Computed values

Compound; Space group; Case; Theory; Result; measured
Cd2Pb3O8(10-10) slab; P6_3mc; -; r2SCAN; surface energy per unit area 1.0 J/m2; -
Zn3HgAg2Tl2As4Se12; P1; -; r2SCAN; "G 10 GPa; Young's modulus E 26 GPa"; -
RbSi3As3; Pmn2_1; -; DD-r2SCANH with spin-orbit coupling; computed E_gap 1.6 eV; -
GaAuCd2Te4; I-42m; -; r2SCAN+rVV10; "ρ 6.49 g/cm^3; crystal binding energy relative to isolated atoms 2.78 eV atom⁻¹"; -
K10SnP4O16; P1; -; r2SCAN+rVV10; formation energy from the elements -2.4 eV atom⁻¹; -
Sn5SeS4; Ama2; -; HSE06; computed E_gap 0.9 eV; SnS0.8Se0.2 (alloy, orthorhombic, Pnma): smallest direct gap 1.2 eV (film, UV-Vis transmission)
PbSnGeTe3; Cm; temperature: 300; Boltzmann equation in r2SCAN+rVV10; "directionally averaged lattice thermal conductivity κ_L at room temperature from the r2SCAN phonon BTE 1.00 W/(m·K); lattice thermal conductivity along the least conductive direction at room temperature (BTE, r2SCAN) 0.81 W/(m·K); r2SCAN Boltzmann-transport lattice thermal conductivity anisotropy (highest/lowest direction) at room temperature 1.45; average frequency-normalised phonon linewidth at room temperature (Boltzmann transport, r2SCAN) 4.20 %; fractional contribution of intermode tunnelling to κ_ph at room temperature from the phonon Boltzmann equation in r2SCAN 16.07 %"; -
NbIr2B2; R3m; -; r2SCAN; formation energy from the elements -0.5 eV atom⁻¹; -